Computed values

We ran DFT (PBE) on alpha-manganese telluride (uniaxial [0001] strain of -4.5%) and found that its atomic volume is 23 A^3/atom. Measurements on unstrained MnTe (P63/mmc) find a volume of 24.89 Å³/atom (diffraction). When Sn2Ge2SSe3 (Pm) (+3% biaxial strain in the (001) plane) is calculated with r²SCAN+rVV10, the hole effective mass (harmonic mean over directions) is 0.532 m0, the strain energy Es is 10.37 meV/atom and the avg. in-plane stress (+ = tension) is 2.058 GPa.